compound; symmetry; case; experiment; functional; remark; result
rhombohedral Hf1 Se2; R-3m; ultrathin sheet, 4 ML; -; SCAN+rVV10; -; VBM depth below vacuum 5.83 eV
SrSn2Se3; P-3m1; -; -; HSEsol; -; theoretical E_gap 0.69 eV
tetragonal Ag1 Au1 In1; I4mm; (1 1 0) facet, t_film = 10.1 Å; -; r2SCAN+SOC; -; mean density of states in a window of roughly ±0.2 eV centred on EF 0.295 states/eV per atom
orthorhombic Ge1 Pt1 Te1; Pca2₁; (0 1 0) facet, t_film = 6.3 Å; -; HISS; -; theoretical minimum direct band gap 1.279 eV
trigonal Ag1 Al2 Au2 La1; P-3m1; -; -; DFT-r2SCAN; -; formation enthalpy -0.63 eV/atom
orthorhombic Hg1 Mg3 S4; Pmn2₁; -; -; DFT-r2SCAN; -; "a 8.113 Å; cell length b 7.026 Å; unit-cell parameter c 6.584 Å"
tetragonal Ba2 S4 V1; I4/mmm; (0 0 1) facet, t_film = 15.6 Å; -; DFT-HSE06; -; work function φ 4.41 eV
AlB2-type MgB₂; -; Zr on the Mg site (ZrMg), 1 of 24 replaced; -; SevenNet-l3i5 (machine-learned potential); -; ΔE_sub -2.66 eV
rock-salt ScN; Fm-3m; -; band gap = 0.9 eV; HISS; -; "theoretical widest band gap in the vicinity of the Fermi level 1.464 eV; theoretical energy separation between the highest filled and lowest empty states 1.464 eV"
Cd3ZnS4; R3m; In substituting for Zn, 1 in 4; -; DFT-r2SCAN; doubtful; ΔE_sub 1.17 eV
Y3Sc2InN6; P-3m1; neutral Sc-on-Y antisite (site 1 of 2), 36-atom cell; -; DFT-PBEsol; -; "theoretical widest band gap in the vicinity of the Fermi level 0.409 eV; theoretical energy separation between the highest filled and lowest empty states 0.409 eV"
tetragonal Ag3 Ga1 Sr1; I4mm; (1 0 0) facet, t_film = 7.0 Å; -; r2SCAN+SOC; -; mean density of states in a window of roughly ±0.2 eV centred on EF 0.513 states/eV per atom
tetragonal Au3 Ga1 La2 Zn4; P-4m2; Al on the Zn site (AlZn) (site 1 of 3), 1 of 16 replaced; -; vdW-DF2; doubtful: it includes the strain energy of another functional's geometry; ΔE_sub -0.44 eV
rhombohedral Ge1 Se1; R-3m; ultrathin sheet, 2 ML; Ge1 Se1 (Pnma): electron affinity = 4.27 eV (ionisation energy less the band gap); DFT (LDA); -; CBM depth below vacuum 4.01 eV
tetragonal Ag3 Au12 Pd1; P4/mmm; neutral Au-on-Ag antisite (AuAg) (site 2 of 2), 32-atom supercell; -; DFT-PBEsol; -; mean density of states in a window of roughly ±0.4 eV centred on EF 0.315 states/eV per atom
trigonal Ca1 Cu2 Ge2 Sc1; P-3m1; -; -; DFT-HSE06; -; mean density of states in a window of roughly ±0.2 eV centred on EF 0.338 states/eV per atom